| Formula | Symmetry | System | Functional | Atomic volume [Å3/atom] | measured |
|---|---|---|---|---|---|
| WS3 | P4/nmm | - | PET-MAD-S 1.6 (machine-learned potential) | 28.3 | - |
| Pt4TiZr3Si4 | Pm, monoclinic | -1% equibiaxial strain in (001) | DFT (r2SCAN) | 15.8 | - |
| CuFeSe2 | P3m1 | -1.5% biaxial strain in the (0001) plane | PET-OMat-S (machine-learned potential) | 21.0 | unstrained CuFeSe2 (P-42c): volume 21.12 Å³/atom (diffraction) |
| Al6Ti2Mo | C222, orthorhombic | - | DFT (PBEsol) | 16.0 | - |
| WSnO5 | Cm, monoclinic | at a pressure of 5 GPa | PET-OMat-S (machine-learned potential) | 12.8 | - |
| W7TaN8 | Fmm2, orthorhombic | - | PET-OMat-S (machine-learned potential) | 10.4 | - |
| TaSbS5 | I4mm, tetragonal | - | MACE-MPA-0 (machine-learned potential) | 35.5 | - |
| Hf2LaKO6 | Fm-3m, cubic | - | MACE-MPA-0 (machine-learned potential) | 14.0 | - |
| η2-AlCu | C2/m | - | PET-OMat-S (machine-learned potential) | 14.0 | volume 14.03 Å³/atom (diffraction) |
| ScTaO4 | P-4m2 | at 8 GPa | CHGNet 0.3.0 (machine-learned potential) | 10.4 | - |
| SnGeSiN4 | Pm, monoclinic | -1.5% equibiaxial strain in (100) | DFT (PBE) | 12.9 | - |
| ZnB2CSi | Pmn21, orthorhombic | at a pressure of 6 GPa | DFT (PBEsol) | 11.1 | - |
| Mo2WS4Se2 | P3m1, trigonal | - | rev-vdW-DF2 | 18.7 | - |
| AlGa2N3 | I-4m2, tetragonal | - | CHGNet 0.3.0 (machine-learned potential) | 11.3 | - |
| Cu3Mn2 | C2/m, monoclinic | +1% equibiaxial strain in (001) | DFT (PBEsol) | 12.0 | - |
| Cd3Lu | Fm-3m, cubic | at a pressure of 3 GPa | DFT (PBEsol) | 20.5 | Cd3Lu (Cmcm) at ambient pressure: volume 22.39 Å³/atom (diffraction) |
| rock-salt GaAs | - | - | GFN1-xTB (tight binding) | 19.6 | GaAs (F-43m): volume 22.59 Å³/atom (diffraction) |
| ScGa2N3 | P63mc, hexagonal | - | PET-OMat-S (machine-learned potential) | 12.7 | - |
| rock-salt HfC | Fm-3m, cubic | - | DFT-LDA | 12.0 | - |
| 3C-SiC | F-43m | +0.75% biaxial strain in the (110) plane | DFT (PBE) | 10.6 | unstrained SiC (F-43m): volume 10.35 Å³/atom (diffraction) |
| Ti3SrBa2O9 | Cmmm, orthorhombic | -1% equibiaxial strain in (001) | MACE-MPA-0 (machine-learned potential) | 12.7 | - |
| Si2GeSn | P-4m2 | -2.4% biaxial strain in the (001) plane | GFN1-xTB (tight binding) | 24.4 | - |
| HgCdSSe | R3m, rhombohedral | -2% equibiaxial strain in (0001) | DFT (PBEsol) | 26.3 | - |
| MgSnO2 | Imma | +1% uniaxial strain along [010] | PBE+D3(BJ) | 16.5 | - |
| Zn3MgS4 | Cm, monoclinic | - | PBE+D3 | 20.4 | - |
| Heusler SnAg2Li | - | - | DFT (r2SCAN) | 18.1 | volume 17.90 Å³/atom (293 K, diffraction) |
| Sn5Si3 | P3m1, trigonal | - | PW91 | 30.4 | - |
| Al5Rh2 | P63/mmc, hexagonal | +1.5% equibiaxial strain in (10-10) | DFT (PBEsol) | 15.3 | - |
| Au4AsF | P-43m, cubic | - | PET-MAD-S 1.6 (machine-learned potential) | 23.9 | - |
| Sr2NBr | R-3m, rhombohedral | - | PBE+D3(BJ) | 24.2 | volume 24.37 Å³/atom (diffraction) |
| bcc Si | - | - | rev-vdW-DF2 | 15.0 | Si (Fd-3m): volume 20.02 Å³/atom (diffraction) |
| NiMn2O3 | P-3m1, trigonal | - | PET-OMat-S (machine-learned potential) | 10.8 | - |